First-principles data

a Pourbaix diagram (r2SCAN, with tabulated energies of ions and oxides) run on TiAg3 in P4/nmm, No. 129, pH: 7 finished: thermodynamic driving force for aqueous decomposition at pH 7 and a potential of 1.23 V = 2.56 eV per atom, dissolved plus gaseous atom fraction on an O- and H-free basis (pH = 7, E = 1.23 V) = 75 %, Pilling–Bedworth ratio for the O-containing solids formed at pH 7 and 1.23 V = 0.5
RPBE run on SrRh6As4 in P-6m2, No. 187, compare: mixture finished: V_RPBE = 16.50 Å^3/atom, formation energy computed using the RPBE functional = -0.563 eV per atom [measured: volume = 15.66 Å³/atom (diffraction)]
DFT-HSE06 run on Zn2GeS4 in I-42m, No. 121 finished: average volume per atom = 21.7 Å^3/atom
DFT-r2SCAN run on Os2Ge3 in P-4c2, (102) surface (remark: may be polar) finished: surface energy σ = 1.69 J/m2
DFT-r2SCAN run on TiRh8(411) surface in I4/mmm, No. 139 finished: work function Φ = 4.70 eV
r2SCAN+U run on Cu5V2O10 in P-1, No. 2 finished: G-modulus = 36 GPa, E = 92 GPa
DFT-r2SCAN run on Th2PbC2 in C2/c finished: heat of formation = -0.47 eV per atom
r2SCAN+U+rVV10 run on TiV2O4 in Fd-3m, No. 227 finished: density = 4.63 g/cc, decomposition energy (negative if stable) = 7 meV atom⁻¹
the relaxation of a second structure type (r2SCAN) run on SrH2 in Fm-3m, No. 225 finished: calculated Kohn–Sham gap change on transformation to the rutile phase = 1.73 eV, ΔV/V_initial (initial phase → rutile phase) = 18.8 %
PBEsol+DMFT at 600 K with a fixed double counting, paramagnetic run on MnNi5 in Cmmm finished: paramagnetic DMFT band gap = 0.0 eV, largest DMFT instantaneous on-site magnetic moment (z component) = 3.64 μ_B, maximum persistent local moment μ_loc (one Cartesian component, paramagnetic DMFT) = 3.46 μ_B
DFT-r2SCAN run on Tl2Sr(CO3)2 in R-3m, (0001) surface finished: valence band maximum below the vacuum level = 5.07 eV
DFT-r2SCAN run on Zn3MoN4(010) surface in Pmn2_1, No. 31 finished: surface energy σ = 0.97 J/m2
DFT-r2SCAN run on Co2Sc2O3Se2 in Immm, No. 71 finished: G-modulus = 47 GPa, E = 124 GPa
diffusion Monte Carlo on cohesion (with LDA's fixed nodes, against r2SCAN+rVV10) run on AlSbO3 in R-3, No. 148 finished: cohesive energy correction ΔE_coh from diffusion quantum Monte Carlo = -0.14 eV per atom
DFT-r2SCAN run on Sr2CuNiN2 in P21/c finished: average volume per atom = 17.6 Å^3/atom
the RPA on formation and cohesion (on r2SCAN's orbitals) run on Mn3Zn5 in Cmmm (remark: from α-Mn) finished: formation energy E_f at the RPA level = -0.05 eV per atom